First-principles data

formula, symmetry, system, theory, remark, result, experiment
Ba3CaIr2Ag2N2, "Fmmm, no. 69", -, HSE06, -, D(E) averaged from about 0.4 eV below to about 0.4 eV above E_F 0.340 states/eV per atom; max. Γ phonon freq. (computed cell) 826.4 1/cm; formation energy referenced to the P4/mmm phases of Ba2IrAgN and Ca2IrAgN 41.95 meV per atom, -
ZrAlGe, "P-62m, no. 189", -, PBEsol, without LO-TO splitting, top zone-centre optical mode 301 1/cm, -
K2NbSbO6, Fm-3m, -, PET-OMAD-S (machine-learned potential), -, aggregate compressional wave velocity V_P 7.838 km/s; polycrystalline shear wave velocity 4.656 km/s; Debye temperature derived from elastic moduli 658.8 K, -
YPd2Al, P63/mmc, -, r2SCAN, -, average volume per atom 18.7 Å^3/atom, -
Ba2As, I4/mmm, "+3% biaxial strain in the (100) plane, other dimensions held", MS-B86bl, -, D(E) averaged from about 0.2 eV below to about 0.2 eV above E_F 0.533 states/eV per atom, -
In3NAs2, P3m1, +1.5% uniaxial strain along [0001], r2SCAN, -, theoretical VBM–CBM gap 0.00 eV, -
HfTiNi2W2, "Imm2, no. 44", -, HSE03, -, average volume per atom 15.4 Å^3/atom, -
Ba2InO3Br, "P4/nmm, no. 129", biaxially strained by -2% in the (001) plane, HSE06, -, theoretical smallest valence-to-conduction band gap at the same k-point 4.018 eV, -
Ga5P4As, "Imm2, no. 44", -, GFN1-xTB (tight binding), -, lowest zone-center optical phonon frequency (negative if imaginary) 63.69 1/cm, -
Li4CuNI2, Immm, -, rev-vdW-DF2, -, heat of formation -0.91 eV per atom, -
Hf4Nb4ZnIn, "Cmmm, no. 65", -, MACE-MPA-0 (machine-learned potential), -, polycrystalline shear wave velocity 1.891 km/s; Debye temperature derived from elastic moduli 234.2 K, -
BaCdAu2Zn, "F222, no. 22", -, WC, -, D(E) averaged from about 0.2 eV below to about 0.2 eV above E_F 0.427 states/eV per atom, -
ScZr2HgN, "P4/mmm, no. 123", -, SG4, -, stiffness matrix element C33 254.7 GPa; stiffness matrix element C44 88.75 GPa; Poisson's ratio ν_H in the Hill approximation 0.255; aggregate compressional wave velocity V_P 5.573 km/s; polycrystalline shear wave velocity 3.195 km/s; Debye temperature derived from elastic moduli 408.0 K, -
TiAlC, "P4/nmm, no. 129", -, TM, -, average volume per atom 12.1 Å^3/atom, -
Cu2Co2PtNi, P4/mmm, +1% biaxial strain in the (001) plane, EAM (force field), -, "energy difference ΔE with respect to the unstrained lattice 0.846 meV per atom; average in-plane normal stress (+ tensile, − compressive) 1.127 GPa", -
K2BaMoWO8, "R3m, no. 160", -, TPSS, doubtful: it includes the strain energy of another functional's geometry, formation energy referenced to the R-3m phases of K2BaMo2O8 and K2BaW2O8 0.113 meV per atom, -
monoclinic V6C5, C2/m, -, PBEsol, -, lowest zone-center optical phonon frequency (negative if imaginary) 245.8 1/cm, -
HP-LaPdSn, -, -, HSE06, -, average volume per atom 23.9 Å^3/atom, -
beta1-Cu3Al, Fm-3m, -1.5% uniaxial strain along [111], MS-PBEl, -, average volume per atom 12.0 Å^3/atom, -
rhombohedral BN, -, biaxially strained by -1% in the (0001) plane, HSE06, -, theoretical VBM–CBM gap 5.42 eV, "unstrained BN (3-layer polytype, R3m): optical gap = 5.95 eV (8 K, micro-photoluminescence)"
Na3TeF, "Pm-3m, no. 221", biaxially strained by -1.6% in the (001) plane, HSE12+SOC, without LO-TO splitting, top zone-centre optical mode 262 1/cm, -
HgCd2SSe2, "Cm, no. 8", -, HSE03, -, average volume per atom 28.0 Å^3/atom, -
TaBiV2O10, "Amm2, no. 38", -, r2SCAN, doubtful, hole eff. mass (directional harmonic avg.) 1.836 m_0, -
SnPb3SeTe3, R3m, -, HSE06, -, theoretical smallest valence-to-conduction band gap at the same k-point 0.697 eV, -